At the HSE06 level, SrLa₇Ti₈Sb₈O₄₈ [P1] shows a V/N of 13.6 Å3/atom.
According to HSE06+D3, AgCuAl₂Te₄ [I4̄] has a V/N of 27.7 Å3/atom.
At the r2SCAN+rVV10 level, BaBi₂Ru₈O₂₄ [Cm] shows a V/N of 13.2 Å3/atom.
At the r2SCAN level, CaPt₂Al₂ [I4/mmm] shows a V/N of 18.7 Å3/atom.
At the r2SCAN level, PbHf₂₄Si₇O₆₄ [P1] shows a V/N of 10.7 Å3/atom.
In the lab, Cu2CdSiS4 (Pmn21) shows a volume of 19.24 Å³/atom (diffraction). According to HSE06, Cu₂CdSiS₄ [I4̄2m] has a V/N of 19.4 Å3/atom.
According to r2SCAN, TiNiRh2 [P63/mmc] has a V/N of 13.2 Å3/atom.
At the r2SCAN+rVV10 level, CsCdAl₂As₃ [Ama2] shows a V/N of 26.6 Å3/atom.
According to r2SCAN, Rb₂Cu₂HfSe₄ [P4₂/mcm] has a V/N of 26.9 Å3/atom.
At the r2SCAN level, Nb₈AlSb₅ [I422] shows a V/N of 20.2 Å3/atom.
According to r2SCAN, perovskite YGaO3 [Pnma] has a V/N of 11.0 Å3/atom.
At the r2SCAN level, RbMoS2 [P21/m] shows a V/N of 21.9 Å3/atom.
At the HSE06 level, Cd(ClO₄)₂ [Pa3̄] shows a V/N of 14.2 Å3/atom.
According to r2SCAN, Sr13Nb4O23 [C2] has a V/N of 15.4 Å3/atom.
At the r2SCAN level, Rb₂Lu₂Ti₃O₁₀ [P2₁/c] shows a V/N of 13.0 Å3/atom.
According to r2SCAN, Ca₃MoO₆ [R3] has a V/N of 13.3 Å3/atom.
According to r2SCAN+U, PbCu₃O₄ [Pm3̄n] has a V/N of 11.6 Å3/atom.
According to r2SCAN, Li₂PdZn [F4̄3m] has a V/N of 13.8 Å3/atom.
At the r2SCAN+rVV10 level, BaRh₂Sb₂ [Pnma] shows a V/N of 24.5 Å3/atom.
At the r2SCAN level, Sr₂Pa₂O₇ [P2₁] shows a V/N of 16.9 Å3/atom.
At the r2SCAN+rVV10 level, Sr2SiS4 [P21/m] shows a V/N of 24.1 Å3/atom.
According to HSE06, ThHf₂O₆ [Pbcn] has a V/N of 13.2 Å3/atom.
At the r2SCAN level, Co₅Ni₂Sn₆Sb [P6/mmm] shows a V/N of 16.9 Å3/atom.
According to r2SCAN+rVV10, Y5Te4Se4 [C2/m] has a V/N of 31.9 Å3/atom.